Crystal & Space group & System & Theory & Remark & Result & measured \\
\hline
Cd$_2$HgS$_2$Se & P3m1 & - & DFT-HSE06 & - & theoretical widest gap near the Fermi level 0.925 eV; theoretical gap between filled and empty levels 0.925 eV & - \\
LiAgO & P-42m & neutral Li on the Ag site ($\mathrm{Li_{Ag}}$), 24-atom supercell & HSE06+D4 & - & theoretical widest gap near the Fermi level 2.120 eV; theoretical gap between filled and empty levels 2.120 eV & - \\
WMoS$_3$Se & P3m1 & - & DFT-PBE & - & theoretical widest gap near the Fermi level 0.753 eV; theoretical gap between filled and empty levels 0.753 eV & - \\
Ga$_2$AlN$_3$ & P3m1 & C atom occupying a N lattice site ($\mathrm{C_{N}}$) (site 1 of 6), with 16.7% carbon & DFT-HSE06 & doubtful & theoretical widest gap near the Fermi level 1.119 eV; net spin moment of the cell 0.120 μB; largest spin moment on one atom 0.062 μB & Ga2AlN3 (alloy, P63mc): band gap = 4.09 eV (film, photoluminescence peak) \\
Ba$_2$HgZnO$_4$ & P4/mmm & neutral Hg vacancy defect ($\mathrm{Vac_{Hg}}$), +2% biaxial epitaxial strain on (001) (ordered-phase indexing), 32-atom simulation cell & DFT-PBE & - & theoretical widest gap near the Fermi level 0.980 eV; theoretical gap between filled and empty levels 0.000 eV & - \\
GaBP2 & R3m & Zn substituting for B, under +1.6% of biaxial strain in the (0001) plane ({111} on the underlying cubic axes), 25% Zn & DFT (LDA) & - & theoretical widest gap near the Fermi level 0.294 eV; theoretical gap between filled and empty levels 0.000 eV & - \\
Zn$_2$GeO$_4$ (zinc germanate) & I-42d & - & HSE06@PBE & - & theoretical widest gap near the Fermi level 3.853 eV; theoretical gap between filled and empty levels 3.853 eV & Zn2GeO4 (R-3): band gap = 4.9 eV (300 K) \\
GaAl2BAs4 & Pm & neutral As vacancy (site 4 of 4), 32-atom cell & DFT-PBEsol & doubtful: the moment doesn't fit the electron count, so bands are partly filled on this k-mesh & theoretical widest gap near the Fermi level 0.526 eV; theoretical gap between filled and empty levels 0.000 eV & - \\
α-zirconium nitride bromide & - & - & DFT (LDA) & - & theoretical widest gap near the Fermi level 1.711 eV; theoretical gap between filled and empty levels 1.711 eV & - \\
NaGaSi$_2$O$_6$ clinopyroxene & - & Sb atom occupying a Si lattice site ($\mathrm{Sb_{Si}}$), with 12.5% antimony & HSE06@PBE & - & theoretical widest gap near the Fermi level 2.821 eV; theoretical gap between filled and empty levels 1.157 eV; net spin moment of the cell 0.996 μB; largest spin moment on one atom 0.201 μB & - \\
MgZn4O5 & Cm & - & rSCAN & - & theoretical widest gap near the Fermi level 1.601 eV; theoretical gap between filled and empty levels 1.601 eV & Mg0.2Zn0.8O (wurtzite, P63mc): band gap = 3.58 eV (film, 300 K, UV-Vis transmittance and reflectance) \\
La$_2$GaAlO$_6$ & I4/m & Y atom occupying a La lattice site ($\mathrm{Y_{La}}$), 1 out of 8 & DFT-PBEsol & - & theoretical widest gap near the Fermi level 3.472 eV; theoretical gap between filled and empty levels 3.472 eV & - \\